DFT results

ScVO4 in #18; r²SCAN; volume: 13.4 Å³ per atom [lab value: ScVO4 (I41/amd): volume = 11.79 Å³/atom (296 K, diffraction)]
La2Be2GaGe(10-14) slab in #186; r²SCAN; surface energy: 1.09 J/m²
KAl2SbO6 in #8; r²SCAN; volume: 11.7 Å³ per atom
HfTiWAu in P4/nmm; r²SCAN; density: 14.52 g/cm³; cohesive energy: 5.76 eV/atom; states at Fermi level: 0.857 per eV per atom